We ran DFT (PBEsol) on AgPdSn (I4/mmm) and found that its wavenumber of the lowest-lying optical phonon at the Brillouin zone centre (negative if imaginary) is 68.13 cm-1.
When NbMnC (I4̄m2) is calculated with PET-OMat-S (machine-learned potential), the formation energy per atom is -0.08 eV per atom.
We ran DFT (PBEsol) on Au₂AlSn (P6̄m2) and found that its lattice constant a is 4.098 Å, its lattice constant c is 5.575 Å, its crystal density is 11.05 g/cm^3, its ⟨dNN⟩ is 2.708 Å, its shortest Sn–neighbor distance in the first coordination shell is 2.776 Å and its maximum first-shell Sn–neighbour separation r_max is 2.776 Å.
When a sheet of SnGe3Se4 (-0.8% biaxial strain in its plane) is calculated with DFT (PBE) (remark: doubtful), the CBM depth below vacuum is 3.35 eV.
We ran HSE06+D3(BJ) on Na₄SeSO₈ (F222) (-1.2% [100] uniaxial strain) and found that its theoretical band gap Eg is 5.95 eV.
When MoSTe (P-3m1) (-1.5% biaxial strain in the (0001) plane) is calculated with GW (G0W0 from LDA), the theoretical band gap Eg is 0.63 eV.
When TiVCr₂C₂ (P4mm) is calculated with SevenNet-0 (machine-learned potential), the single-crystal elastic constant C44 is 37.23 GPa.
We ran GW (G0W0 from LDA) on KSr₂AsI₂ (P6̄m2) (in the unit cell of RbSr₂AsI₂) and found that its theoretical band gap Eg is 1.44 eV.
We ran DFT (PBEsol) on ordered In₀.₅Al₀.₅BP₂ (Amm2) and found that its lattice constant a is 3.514 Å, its lattice constant b is 7.029 Å, its lattice constant c is 21.49 Å, its crystal density is 3.596 g/cm^3, its ⟨dNN⟩ is 2.132 Å and its shortest B–neighbor distance in the first coordination shell is 2.025 Å.
We ran DFT (PBE) on ordered Ta₀.₇₅Nb₀.₂₅N (Pmm2) (remark: doubtful: it includes the strain energy of another functional's geometry) and found that its configurational energy (Imm2 ordering taken as zero) is 0.513 meV per atom.
We ran PBE+D3(BJ) on ordered W₀.₇₅Mo₀.₂₅Se₁.₅Te₀.₅ (P3m1) (biaxially strained by -1.5% in the (0001) plane) and found that its electron effective mass is 0.47 m_e.
When Fe₂Co₂PtAu₃ (P4mm) (in the unit cell of Fe₂Co₂PtNi₃) is calculated with DFT (PBE), the ⟨dNN⟩ is 2.441 Å and the average distance from the Au site to its 12 nearest neighbors is 2.625 Å.
We ran DFT (r2SCAN) on Zr2CSn MAX phase (P63/mmc) and found that its lattice constant a is 3.379 Å, its lattice constant c is 14.63 Å, its crystal density is 7.186 g/cm^3, its ⟨dNN⟩ is 2.512 Å, its shortest Zr–neighbor distance in the first coordination shell is 2.315 Å and its maximum first-shell Zr–neighbour separation r_max is 2.315 Å. In the lab, it shows a = 3.358, c = 14.57 Å (211 MAX phase) and a density of 7.2 g/cm³ (theoretical density from lattice parameters).
When Y₆Mn₁₄Fe₉ (Fm3̄m) is calculated with DFT (PBE), the lattice constant a is 11.91 Å.
We ran RPBE on Ta₂N (P6₃/mmc) and found that its density of electronic states g(E) within roughly 0.2 eV on either side of the Fermi level is 0.506 states/eV per atom.
We ran PBE+D3(BJ) on InSe (R3m) and found that its lattice constant a is 4.025 Å, its lattice constant c is 24.83 Å, its crystal density is 5.543 g/cm^3 and its ⟨dNN⟩ is 2.655 Å. Experimentally, it has a = 4.001 Å (γ, single crystal) and a density of 5.53 g/cm³ (rhombohedral).
When ordered AuCl₀.₅Br₀.₅ (I4₁md) (biaxially strained by -1.2% in the (001) plane) is calculated with SevenNet-0+D3(BJ) (machine-learned potential), the atomic volume is 26.3 Å3/atom.
When RuIrCo (Imm2) is calculated with DFT (PBE), the atomic volume is 13.0 Å3/atom.
We ran PET-OMat-S+D3(BJ) (machine-learned potential) on ordered W₀.₇₅Mo₀.₂₅S₀.₅Se₁.₅ (P3m1) (-1.2% [112̄0] uniaxial strain) and found that its atomic volume is 19.2 Å3/atom.
We ran DFT (r2SCAN) on Al₂Se₃ (R3) (biaxially strained by +1.5% in the (0001) plane) and found that its reciprocal of the direction-averaged inverse hole effective mass is 1.393 m_e, its total energy per atom referenced to zero strain is 3.427 meV per atom and its ⟨σ∥⟩ (tension positive) is 1.438 GPa.
We ran DFT (PBEsol) on NiFe (R3̄m) and found that its atomic volume is 10.8 Å3/atom. When NiFe (P4/mmm) is measured, the volume is 11.49 Å³/atom (diffraction).
When NiCuAl₂ (P6̄m2) is calculated with RPBE (remark: doubtful: it includes the strain energy of another functional's geometry), the formation energy per atom is -0.29 eV per atom.
When Hf₃CN₂ (I4/mmm) is calculated with MACE-MPA-0 (machine-learned potential), the atomic volume is 11.8 Å3/atom.
We ran DFT (r2SCAN) on a 2D slab of Hf₂SnS₃Se₃ (biaxial in-plane strain ε = -3%) and found that its theoretical Eg (direct) is 1.075 eV.